[PBEsol] hexagonal manganese monogermanide (#191), ferromagnetic configuration: D(E) averaged from about 0.4 eV below to about 0.4 eV above EF = 0.750 states/eV per atom, spin polarization near EF = 24.66 %, max. atomic spin moment ms = 1.908 μB [experiment: MnGe (B20 cubic, P213): ordered moment = 1.83 μB (for Mn, 10 K, neutron powder diffraction)]
[MACE-MPA-0 (machine-learned potential)] orthorhombic tantalum digermanide (#62): bulk modulus B0 = 171 GPa
[LDA] orthorhombic AgAl₂LiSe₈Sn₂ (#44), uniaxial strain ε = +1.5% along [001] (remark: doubtful: the gap is so narrow that the bands may be crossed or inverted): calculated smallest direct gap = 0.177 eV
[SCAN+rVV10] SnGeSi8 (Imm2): ΔHf = 0.07 eV atom⁻¹
[PBEsol] cubic AlCuPtRu (#216) (remark: doubtful): net spin moment = 0.17 μB/atom
[r2SCAN] TiMo4Cu (F-43m): ν (Hill average) = 0.354, polycrystalline longitudinal sound velocity = 5.673 km/s, polycrystalline transverse sound velocity = 2.696 km/s, Debye temperature from elastic constants = 356.4 K
[LDA] trigonal Cl₆MnNi (#162): calculated Eg = 0.49 eV
[PBEsol] hexagonal Fe₆Ge₆Mn (#191), uniaxial strain ε = +1% along [112̄0]: D(E) averaged from about 0.4 eV below to about 0.4 eV above EF = 0.895 states/eV per atom, spin polarization near EF = -50.10 %, max. atomic spin moment ms = 3.587 μB, strain-induced change in total energy = 0.840 meV per atom, uniaxial stress (tension positive) = 2.069 GPa
[PBEsol] orthorhombic lead diselenide (#62): atomic volume = 29.9 Å³ per atom
[r2SCAN] vanadium aluminium carbide MAX phase (#194), +2.25% biaxial strain parallel to (101̄0): atomic volume = 12.2 Å³ per atom
[PBEsol] CuZnO2 (P3m1), -1% uniaxial strain along [1-100] (remark: doubtful): uniaxial stress (tension positive) = -1.029 GPa
[PET-OMAD-S (machine-learned potential)] pyrochlore Bi2Sn2O7 (Fd-3m), -1% biaxial strain in the (110) plane: strain-induced change in total energy = 2.303 meV per atom, avg. in-plane stress (+ = tension) = -2.729 GPa